Simulation summary

Within r2SCAN, Co3NiPt12 in P4/mmm is found to have a total magnetic moment per atom of 0.68 μB/atom.
Within r2SCAN, Li$_3$Sc$_2$PaS$_6$ in C2/m is found to have a total magnetic moment per atom of 0.00 μB/atom.
K$_2$CrPuS$_4$ in P2/m was studied in r2SCAN, where its total magnetic moment per atom equals 1.00 μB/atom.
InCrO4 in Cmcm was studied in r2SCAN+U, where its total magnetic moment per atom equals 0.00 μB/atom.
AgMnP2O7 in P21/c was studied in r2SCAN+U, where its total magnetic moment per atom equals 0.36 μB/atom.
hexagonal AgNiO$_2$ in P6$_3$/mmc was studied in r2SCAN+U, where its total magnetic moment per atom equals 0.25 μB/atom.
KSr2USe5 in No. 71 was studied in r2SCAN+rVV10, where its total magnetic moment per atom equals 0.00 μB/atom.
ScCr2Te4 in C2/m was studied in r2SCAN+rVV10, where its total magnetic moment per atom equals 1.00 μB/atom.
Within r2SCAN+rVV10, NaTlNpBr6 in P-31c is found to have a total magnetic moment per atom of 0.33 μB/atom.
Within r2SCAN, Li$_4$AmSb$_2$ in R$\bar{3}$m is found to have a total magnetic moment per atom of 1.00 μB/atom.
RbSn(SO4)2 in P-3 was studied in r2SCAN, where its total magnetic moment per atom equals 0.08 μB/atom.
Within r2SCAN, V2Mo5Cr in Pbam is found to have a total magnetic moment per atom of 0.00 μB/atom.
KGd2AgSe4 in Cmcm was studied in r2SCAN+rVV10, where its total magnetic moment per atom equals 0.00 μB/atom.
Within r2SCAN, K3Ir2O6 in R-3 is found to have a total magnetic moment per atom of 0.00 μB/atom.
In experiments on MnCoRhSb (alloy, F-43m), the saturation moment per atom is 1.375 μB (5 K, SQUID magnetometry). MnCoRhSb in F$\bar{4}$3m was studied in r2SCAN, where its total magnetic moment per atom equals 1.50 μB/atom.
SrCoNiAs$_2$ in I$\bar{4}$m2 was studied in r2SCAN, where its total magnetic moment per atom equals 0.35 μB/atom.